Simulation summary

Compound, Symmetry, System, Theory, Remark, Result, expt.
orthorhombic Co2AlSi, Immm, -, HSE12s, doubtful, atomic volume 10.9 A^3/atom, -
Ba2ZnWO6, Fm-3m, -, DFT (PBEsol), -, E_f -2.54 eV/atom, -
Cd3SSe2, Cm, -, PET-MAD-S 1.6 (machine-learned potential), -, highest zone-center phonon frequency of the computed cell 267.8 cm^-1, -
SrZrSi2O7, Cmcm, -, rigid-ion Morse (force field), -, atomic volume 13.2 A^3/atom, "SrZrSi2O7 (P21/c): volume = 13.28 Å³/atom (295 K, diffraction)"
monoclinic Sr2SiO4, P21/m, -, rigid-ion Morse (force field), -, atomic volume 15.7 A^3/atom, -
tetragonal CdCuOS, P4/nmm, +0.75% (100) biaxial strain, TM, -, N(E) within ~0.2 eV of EF 0.251 states/eV per atom, -
hexagonal La2Ni3Ge, P-6m2, +0.5% (0001) biaxial strain, HISS+SOC, -, computed band-gap energy 0.00 eV, -
K4InI5, I4/m, -, r2SCAN meta-GGA, -, harmonic mean of the directional hole effective masses 0.731 m_0; highest zone-center phonon frequency of the computed cell 110.2 cm^-1, -
rhombohedral ordered CaHg0.5Zn0.5Se2, R3m, in the Ca2HgZnS4 lattice, HSE06 hybrid DFT, -, computed direct band gap 1.736 eV, -
monoclinic HfZr2N, C2, [100] axis strained uniaxially by -0.5%, DFT (PBEsol), without LO-TO splitting, maximum zone-center phonon frequency (no LO-TO splitting) 524 cm^-1, -
trigonal In4Ga2P3As3, P3m1, -, PET-OMat-S (machine-learned potential), -, G_VRH 30.77 GPa; modulus of elasticity (Hill average) 78.05 GPa; single-crystal elastic constant C11 100.7 GPa; single-crystal elastic constant C12 35.95 GPa; single-crystal elastic constant C13 28.96 GPa; single-crystal elastic constant C33 116.3 GPa, -
rhombohedral LuScB2O6, R-3, -, DFT-LDA, doubtful: it includes the strain energy of another functional's geometry, E_f -3.36 eV/atom, -
ZrAlSe, P4/nmm, on the lattice of ZrGaSe, DFT (PBEsol), -, computed band-gap energy 0.00 eV, -
monoclinic CoPt3, C2/m, +2.4% (001) biaxial strain, DFT (PBEsol), -, lowest optical phonon frequency at Γ (imaginary shown as negative) 82.39 cm^-1, -
Cs2NaInBr5Cl, I4mm, -, DFT-LDA, -, E_f -1.78 eV/atom, -
cubic Ni2SnO4, Fd-3m, -, HSE06 hybrid DFT, not the ground state, E_f -1.52 eV/atom, -
NaZnIrH6, F-43m, -, SCAN, -, harmonic mean of the directional hole effective masses 0.712 m_0, -
ZnGa2Te2Se2, C2, -, MACE-MPA-0 (machine-learned potential), -, bulk modulus B 36 GPa, -
Sc2O3, R-3, -, r2SCAN meta-GGA, -, ρ 3.690 g cm⁻³; mean distance to the closest neighbouring atom 2.065 Å; a-axis lattice constant 5.402 Å; length of lattice vector c 14.73 Å; average of the 6 shortest interatomic distances from the Sc site 2.137 Å, "Sc2O3 (cubic, Ia-3): density = 3.86 g/cm³ (293 K)"
trigonal BeZn5Te6, P3m1, -, r2SCAN meta-GGA, doubtful, mean κ_lat (T = 300 K) 15.47 W/(m·K); lattice thermal conductivity perpendicular to the c axis at 300 K 16.71 W/(m·K); mean κ_lat of the monoisotopic crystal at T = 300 K 16.08 W/(m·K), -
orthorhombic ordered Ba0.5Sr0.5SbO2Cl, Amm2, -, MACE-MPA-0 (machine-learned potential), -, atomic volume 20.8 A^3/atom, -
orthorhombic Pd2Cd5Ag, Cmmm, -, DFT (PBEsol), -, E_f -0.24 eV/atom, -
cubic ScZrRuIr, F-43m, -, MS-B86bl, -, N(E) within ~0.2 eV of EF 0.248 states/eV per atom, -
tetragonal LiCuGa2Se4, I-42m, -, HSE06 hybrid DFT, -, E_f -0.82 eV/atom, -